Computed values

formula, symmetry, system, theory, remark, result, measured
CdI2-type HfSe₂, -, uniaxial strain ∥ [112̄0]: -1.5%, PBE+D3(BJ), -, mean transverse strain ε_trans 0.256 %, -
NbSiC₂, "P3m1, No. 156", (0001) plane strained biaxially by +1.6%, DFT (PBE), -, strain perpendicular to the (0001) plane -1.008 %, -
zinc-blende AlSb, -, -, DFT (r2SCAN), -, E_f -0.26 eV/atom, formation enthalpy = -50.4 kJ/mol
lithium arsenide (Li₃As), "Fm3̄m, No. 225", -, DFT (PBEsol), -, G_Hill 35.07 GPa; Hill Young's modulus EH 81.80 GPa; single-crystal elastic constant C11 61.17 GPa; single-crystal elastic constant C12 30.68 GPa; single-crystal elastic constant C44 60.63 GPa, -
H₄NBr, "P4̄3m, No. 215", -, DFT (PBEsol), -, bulk modulus B 24 GPa, "H4NBr (solid, Pm-3m): bulk modulus = 16.6 GPa (single crystal, 300 K, from single-crystal elastic constants, cubic)"
chromium tungsten molybdenum nitride (Cr₂WMoN₄), "Pmm2, No. 25", (001) plane strained biaxially by -1.5%, DFT (PBE), -, calculated bandgap 0.00 eV, -
cubic SrNbO₃, -, (001) plane strained biaxially by +1.2%, PET-OMat-S (machine-learned potential), -, atomic volume 13.9 Å³ per atom, unstrained SrNbO3 (Pnma): volume = 13.07 Å³/atom (diffraction)
intermetallic PtCu₃Al₄, "P4/mmm, No. 123", -, EAM (force field), doubtful: it relaxed to a cell whose proportions differ from the given one's by over 8%, atomic volume 14.8 Å³ per atom, -